Simulation summary

crystal, space group, case, theory, remark, result, observed
Al3Sb2As, Cmcm, -, GGA-PBEsol, -, incompressibility 71 GPa, -
PtCuPS2, Cmc2_1, -, vdW-DF-cx, -, calculated occupied-unoccupied gap 0.000 eV, -
GeAs2Te4, R-3m, "substitutional thallium on the germanium site, on 1 of 4 sublattice sites", HSE06 hybrid DFT, -, calculated largest spacing between adjacent energy levels near the Fermi level 0.444 eV; calculated occupied-unoccupied gap 0.000 eV, -
AlB2-type BaGa2, P6/mmm, "(11-20) surface, 13.1 Å film", vdW-DF-cx, -, electron work function 2.58 eV, -
Fe3Co2Ga, C2/m, -, AM05, -, average DOS within approximately ±0.4 eV of the Fermi level 0.880 states/eV per atom; spin polarization P close to the Fermi level -48.83 %; maximum site-projected spin moment 2.520 μ_B, -
La3FeAu, C2/m, "(010) surface, thickness t = 5.7 Å", r2SCAN meta-GGA, -, magnetization M 0.09 μB per atom, -
Ag5Cu4, Fmmm, "(010) surface, thickness t = 6.1 Å", r2SCAN meta-GGA, doubtful, average DOS within approximately ±0.2 eV of the Fermi level 0.372 states/eV per atom, -
NbVW2Ti4C8, C2/m, -, r2SCAN meta-GGA, -, mean bond length at the Nb site for 6-fold coordination 2.190 Å; mean bond length at the V site for 6-fold coordination 2.142 Å, -
Co5Cu2, R-3m, -, r2SCAN meta-GGA, -, ΔH_f 0.06 eV atom⁻¹, -
Sn3Ge5, P-43m, "substitutional carbon on the tin site, 16.7% C-doped", SCAN, -, average DOS within approximately ±0.4 eV of the Fermi level 0.199 states/eV per atom, -
Ti4VGe3, I4/mcm, "(101) surface, thickness t = 11.1 Å", r2SCAN meta-GGA, -, surface energy γ 2.00 J m-2, -
HfNb4C3, P6_3/mmc, -, r2SCAN+SOC, -, average DOS within approximately ±0.4 eV of the Fermi level 0.535 states/eV per atom, -
Hf2Nb2Zn, I4/mmm, -, GGA-PBEsol, -, volume per atom 18.2 A^3/atom, -
CuAlSnSe4, Imma, "neutral antisite tin on the copper sublattice, 28-atom supercell, referenced to the pure elements", HSE06 hybrid DFT, doubtful: it includes the strain energy of another functional's geometry, formation enthalpy 2.21 eV, -
IrFe8, I4/mmm, -, PET-OMat-S (machine-learned potential), -, ΔH_f 0.06 eV atom⁻¹, -
IrNi3GeSi3, R3, -, r2SCAN meta-GGA, -, unit-cell parameter a 6.464 Å; length of lattice vector c 8.012 Å; ρ 9.025 g/cc; mean nearest-neighbour distance 2.392 Å; mean bond length at the Ir site for 13-fold coordination 2.654 Å, -
Fe3Al, Fm-3m, "Au substituting for Fe (next to 8 Fe), 1 in 24", r2SCAN+rVV10, -, average DOS within approximately ±0.4 eV of the Fermi level 0.774 states/eV per atom; spin polarization P close to the Fermi level -55.85 %; maximum site-projected spin moment 2.671 μ_B, -
NaSO2, P2/c, "(001) surface, thickness t = 14.4 Å", GGA-PBEsol, -, calculated E_gap 0.00 eV, -
Nb2Se3, P3m1, "nanosheet, 2L", rMS-RPBEl, -, average DOS within approximately ±0.2 eV of the Fermi level 0.463 states/eV per atom, -
kyanite (Al2SiO5), -, "substitutional indium on the silicon site (site 1 of 2), on 1 of 4 sublattice sites", DD-RSH-CAM, doubtful, calculated largest spacing between adjacent energy levels near the Fermi level 5.179 eV, "undoped Al2SiO5 (kyanite, P-1): band gap = 9.4 eV (300 K, normal-incidence specular reflectance)"
ZnAl2Se4, I4_1/amd, "substitutional tellurium on the selenium site, on 1 of 32 sublattice sites", GGA-PBEsol, -, calculated largest spacing between adjacent energy levels near the Fermi level 1.317 eV; calculated occupied-unoccupied gap 1.317 eV, "undoped ZnAl2Se4 (I-4): band gap = 3.52 eV (13 K, optical energy gap)"
Sc3Au2Ga4, C2/m, "(001) surface, 7.3 Å film", HSE06 hybrid DFT, -, average DOS within approximately ±0.2 eV of the Fermi level 0.422 states/eV per atom, -
Ni8AgCu3Sn4, P4/mmm, "substitutional antimony on the tin site (next to 4 Ag, 2 Cu and 8 Ni), on 1 of 8 sublattice sites", r2SCAN+SOC, -, average DOS within approximately ±0.4 eV of the Fermi level 0.533 states/eV per atom, -
chalcopyrite CuInSe2, I-42d, -, sX-LDA, -, calculated largest spacing between adjacent energy levels near the Fermi level 0.897 eV; calculated occupied-unoccupied gap 0.897 eV, band gap = 1.04 eV (chalcopyrite)
MgSc2Zn, P4/mmm, "(110) surface, thickness t = 9.4 Å", optB86b-vdW, doubtful: it includes the strain energy of another functional's geometry, surface energy γ 1.34 J m-2, -
CoPSe, P2_1/c, "(100) surface, thickness t = 5.5 Å", r2SCAN meta-GGA, -, surface energy γ 0.63 J m-2, -
K2NaCrH6, Fm-3m, "(110) surface, thickness t = 11.4 Å", HSE06 hybrid DFT, -, ionization potential 5.83 eV, -
Co2Ni3PtCu8, C2, -, MACE-MPA-0 (machine-learned potential), -, ΔH_f 0.05 eV atom⁻¹, -
VW4Si3, I4/mcm, -, rev-vdW-DF2, doubtful: it includes the strain energy of another functional's geometry, ΔH_f -0.25 eV atom⁻¹, -
B82-Zr2Al, P6_3/mmc, -, HSE06 hybrid DFT, -, stiffness matrix element C33 202.5 GPa; stiffness matrix element C44 69.19 GPa; Hill-averaged Poisson ratio 0.266; polycrystalline longitudinal elastic wave velocity v_l 5.796 km s⁻¹; polycrystalline shear wave velocity 3.274 km s⁻¹; Debye temperature from elastic wave velocities 396.2 K, -
AgCu2Sn4, R-3m, "(10-11) surface, thickness t = 11.2 Å", GGA-PBEsol, -, electron work function 4.25 eV, -
TiNi3Al4, I4/mmm, -, HSE06 hybrid DFT, -, average DOS within approximately ±0.2 eV of the Fermi level 0.312 states/eV per atom; spin polarization P close to the Fermi level -27.31 %; maximum site-projected spin moment 1.027 μ_B, -